We ran vdW-DF3-opt2 on BeAl2O4 (Pnma) and found that its ΔHf is -3.19 eV/atom. In experiments on it, the formation enthalpy is -2300.8 kJ/mol (chrysoberyl, 298 K).
We ran HSEsol on chalcopyrite-type ZnSiP₂ and found that its lattice constant a is 5.357 Å and its unit-cell edge length c is 10.408 Å. Experiment gives it a = 5.4, c = 10.441 Å (chalcopyrite, 298 K).
We ran DFT-r2SCAN on GdC2 (I4/mmm) and found that its lattice constant a is 3.739 Å and its unit-cell edge length c is 6.275 Å. As measured, GdC2 (I4/mmm) has a = 3.718, c = 6.275 Å (α, tetragonal CaC2 type).
When CsYHgSe₃ (#63) is calculated with B3LYP, the ΔHf is -1.41 eV/atom.
We ran revPBE on RbPb2Br5 (I4/mcm) and found that its lattice constant a is 8.783 Å and its unit-cell edge length c is 16.246 Å. When it is measured, a = 8.43, c = 14.5 Å (K3_4).
When tetragonal BaMoO₄ is calculated with revTPSS, the B0 is 58 GPa. In the lab, it shows a bulk modulus of 56 GPa (scheelite, high-pressure synchrotron powder X-ray diffraction).
When CaC2-type LuC₂ (#139) is calculated with DFT-PBE, the average volume per atom is 12.9 A^3/atom.
We ran r²SCAN+rVV10 on smithsonite (ZnCO3) (R-3c) and found that its binding energy per atom relative to free atoms is 5.21 eV/atom.